Computed values

LaAgTi2O6 [P4/mmm], +3.6% biaxial strain in the (001) plane by HSEsol -> calculated minimum vertical band gap 3.429 eV
Ti3VSi8 [Amm2], -0.8% biaxial strain in the (001) plane by RPBE -> DOS near EF (about ±0.4 eV) 0.376 states/eV per atom
GaScO3 [R3m] by MACE-MPA-0 (machine-learned potential) (remark: without LO-TO splitting) -> maximum zone-center phonon frequency (no LO-TO splitting) 660 1/cm
CoFe [Amm2], -1% uniaxial strain along [001] by EAM (force field) -> E_strain 0.634 meV per atom, σ_uniaxial (tensile > 0) -1.758 GPa
SiO2 [I-4m2], -1.5% biaxial strain in the (100) plane by GGA-PBEsol (remark: doubtful) -> directionally averaged hole effective mass (harmonic mean) 1.931 m0
PtPdTe4 [P2/m], -1% biaxial strain in the (001) plane by PET-MAD-S 1.6 (machine-learned potential) -> mean atomic volume 25.5 Å3/atom
GdFe2SiC [Cmcm] by PBE+U -> net magnetization 1.23 Bohr magnetons per atom
Sn2NS [P4/mmm] by GGA-PBEsol -> frequency of the lowest Γ-point optical mode (negative values denote imaginary frequencies) -201.1 1/cm
ordered NbS0.5Se1.5 [P3m1] by GFN1-xTB (tight binding) -> DOS near EF (about ±0.2 eV) 1.510 states/eV per atom
SnSi7 [Amm2] by PET-OMat-S (machine-learned potential) -> heat of formation 0.08 eV per atom
ordered Ge0.625Si0.375 [P3m1], +2% biaxial strain in the (0001) plane by GFN1-xTB (tight binding) -> E_strain 8.687 meV per atom, ⟨σ∥⟩ (tension positive) 2.855 GPa
PbSrZr2O6 [Fm-3m] by GGA-PBEsol -> heat of formation -3.04 eV per atom
RbV2O5 [Pmmn] by SevenNet-l3i5 (machine-learned potential) -> mean atomic volume 16.7 Å3/atom
Pb2SnTiO6 [P21/c], +1.5% biaxial strain in the (001) plane by GGA-PBEsol (remark: doubtful) -> CBM effective mass 0.60 m0
AgCoP2O7 [P21] by PBE+U -> net magnetization 0.00 Bohr magnetons per atom
Cs2SnBrI5 [I4mm], -1.2% biaxial strain in the (001) plane by PET-MAD-S 1.6 (machine-learned potential) -> mean atomic volume 43.2 Å3/atom
CuI-V, -2% uniaxial strain along [110] by LDA -> mean atomic volume 24.5 Å3/atom [observed: unstrained CuI (F-43m): volume 29.08 Å³/atom (diffraction)]
W3Nb4 [R-3m] by AM05 (remark: doubtful: it includes the strain energy of another functional's geometry) -> heat of formation 0.38 eV per atom
Bi2O3 [Fdd2] by GGA-PBEsol -> mean atomic volume 16.5 Å3/atom [observed: Bi2O3 (P-421c): volume 16.91 Å³/atom (diffraction)]
AgCl [F-43m] by GGA-PBEsol -> calculated minimum vertical band gap 1.038 eV [observed: AgCl (Fm-3m): smallest direct gap 5.1 eV (roughly, at an unstated temperature, from the absorption edge)]
HfSnSe2S2, sheet, +1.6% uniaxial strain in its plane, at right angles to a shortest lattice vector, other dimensions held by TPSS (remark: doubtful) -> E_vac − EF 6.10 eV
CoNi2Cu3Sn2 [Pm], +1.5% uniaxial strain along [100] by GGA-PBEsol -> DOS near EF (about ±0.2 eV) 0.602 states/eV per atom, E_strain 1.026 meV per atom, σ_uniaxial (tensile > 0) 1.793 GPa
RbLi6BiO6 [R-3m] by GGA-PBEsol -> calculated Eg 1.45 eV
Y3In2N5 [R-3m] by GGA-PBE -> calculated minimum vertical band gap 1.045 eV
LaTiO2Se [P4/mmm] by r2SCAN+rVV10 -> calculated Eg 0.00 eV
ThNi2 [Fd-3m] by r²SCAN (remark: without LO-TO splitting) -> maximum zone-center phonon frequency (no LO-TO splitting) 238 1/cm
W3CP2 [R32] by r²SCAN -> mean atomic volume 13.1 Å3/atom
matlockite-type LaOCl, +3% biaxial strain in the (001) plane, other dimensions held by AM05 -> calculated Eg 4.34 eV
Cs2PtGe2 [P-3m1] by GGA-PBEsol (remark: doubtful: the gap is so narrow that the bands may be inverted) -> CBM effective mass 0.18 m0
CSiO4 [I-4] by LDA (remark: doubtful: it includes the strain energy of another functional's geometry) -> heat of formation -2.12 eV per atom
LaAgAu [P-6m2] by GGA-PBE -> mean atomic volume 24.8 Å3/atom
Hf3GeO8 [Cmmm] by r²SCAN (remark: doubtful) -> directionally averaged hole effective mass (harmonic mean) 0.863 m0